DFT results

[DFT-PBEsol] CuHg2InS4 [Cm], -1.2% biaxial strain in the (100) plane: atomic volume = 23 Å³/atom
[MS-PBEl] SnC [P3m1] (remark: doubtful: it includes the strain energy of another functional's geometry): heat of formation = 0.8 eV atom⁻¹
[DFT-PBEsol] FeSn2 [Fddd], spins alternating (001) planes: net magnetization = 0.0 μ_B/atom
[HSEsol] WO3 [No. 60], biaxially strained by -3% in the (001) plane, cell otherwise fixed: calculated energy gap = 3.0 eV; vs experiment: unstrained WO3 (P21/c): band gap = 2.6 eV
[MACE-MPA-0 (machine-learned potential)] Mo5Ni6Al [Immm]: B0 = 207 GPa
[DFT (LDA)] 211 MAX phase AlTi2C, under uniaxial strain of -2% in the [1-100] direction: calculated energy gap = 0.0 eV; vs experiment: unstrained AlTi2C (MAX phase, P63/mmc): band gap = 0 eV (a metal, no gap)
[PET-OMat-S (machine-learned potential)] SrCaRh2In8 [Pmm2]: atomic volume = 24 Å³/atom
[DFT-HSE06] Ba4Sn3Ge9 [Cm]: atomic volume = 26 Å³/atom
[DFT-PBEsol] LaRu2GeSi [I4mm]: heat of formation = -0.8 eV atom⁻¹
[B1WC] MgBaF4 [No. 63]: calculated energy gap = 9.0 eV; vs experiment: MgBaF4 (Cmc21): optical gap = 9.5 eV (absorption onset from transmission and excitation spectra)
[DFT-HSE06] InSiP [No. 160]: heat of formation = -0.2 eV atom⁻¹
[MACE-MPA-0 (machine-learned potential)] MgAgCu4Co2 [No. 25]: Voigt–Reuss–Hill shear modulus = 41.05 GPa, polycrystalline Young's modulus (Hill) = 109.8 GPa, Poisson's ratio (Hill) = 0.337, isotropic aggregate VP = 4.604 km/s, vt (polycrystal) = 2.281 km/s, Debye temperature ΘD from the average sound velocity = 322.0 K